Simulation summary

1. Lu2Hf2O7 pyrochlore: r2SCAN+D3(BJ)-ATM volume per atom 12.6 Å³/atom
2. MgHf2N (space group C2/m): r²SCAN volume per atom 17.2 Å³/atom
3. Ta3AuZn2 (space group P4/mmm): PET-OMat-S (machine-learned potential) volume per atom 16.6 Å³/atom
4. TiZrS3Se (space group Pm): r2SCAN+D3(BJ) volume per atom 21.7 Å³/atom
5. Sc2TiS4 (space group Cmmm): r2SCAN-L volume per atom 19.0 Å³/atom
6. beta-MoB (space group Cmcm), +3.6% (100) biaxial strain: HSEsol volume per atom 10.5 Å³/atom; vs lab value: unstrained MoB (I41/amd): volume 10.23 Å³/atom (diffraction)
7. HfZr3Mo6Cr2 (space group R3m): r²SCAN volume per atom 17.4 Å³/atom
8. MgScAu2 (space group Fm-3m): LDA volume per atom 17.5 Å³/atom
9. TaWSe3Te (space group P3m1): r2SCAN+rVV10 volume per atom 22.7 Å³/atom
10. Na2LaScSeS3 (space group Pm), +1% (010) biaxial strain: vdW-DF3-opt2 volume per atom 23.6 Å³/atom
11. MgNiSi (space group P4/nmm): AM05 volume per atom 14.9 Å³/atom
12. Be2Cd2ZnHgS6 (space group Cm): PET-OMAD-S (machine-learned potential) volume per atom 20.1 Å³/atom
13. Ga2AlBP4 (space group P3m1): PET-OMat-S (machine-learned potential) volume per atom 18.5 Å³/atom
14. Ag2Rh5 (space group I4/mmm), uniaxial strain ∥ [001]: +3%: HSE06 volume per atom 14.8 Å³/atom
15. Cr4Ru (space group I4/m), +1% biaxial strain in the (001) plane: HSE06 volume per atom 11.8 Å³/atom
16. rock-salt ZrN (space group Fm-3m), +3% biaxial strain in the (111) plane: r²SCAN volume per atom 12.5 Å³/atom; vs lab value: unstrained ZrN (Fm-3m): volume 11.99 Å³/atom (diffraction)